Formula  Space group  System  Method  Remark  Highest phonon wavenumber at q = 0 (without LO–TO splitting) [cm⁻¹]  experiment
beta-MoB  Cmcm, no. 63  +3.6% biaxial strain in the (100) plane, other dimensions held  hybrid DFT (HSE06)  without LO-TO splitting  597  -
4H-ZnS  -  -2.4% uniaxial strain along [11-20]  DFT (r2SCAN)  without LO-TO splitting  344  unstrained ZnS (F-43m): highest zone-centre phonon = 277.5 cm⁻¹ (16 K, Raman scattering)
In2NAs  R3m, no. 160  -  PET-OMat-S (machine-learned potential)  without LO-TO splitting  450  -
SrGeSO6  P312  -  DFT (r2SCAN)  without LO-TO splitting  804  -
SbInSe2Te  Cm  -  rVV10  without LO-TO splitting  181  -
LaBaH5  C2/c, no. 15  -  DFT (r2SCAN)  without LO-TO splitting  1197  -
CdZn4S3Te2  R3m  -  hybrid DFT (HSE06)  without LO-TO splitting  331  -
AlSc2In  Cmcm  -  hybrid DFT (HSE06)  without LO-TO splitting  280  -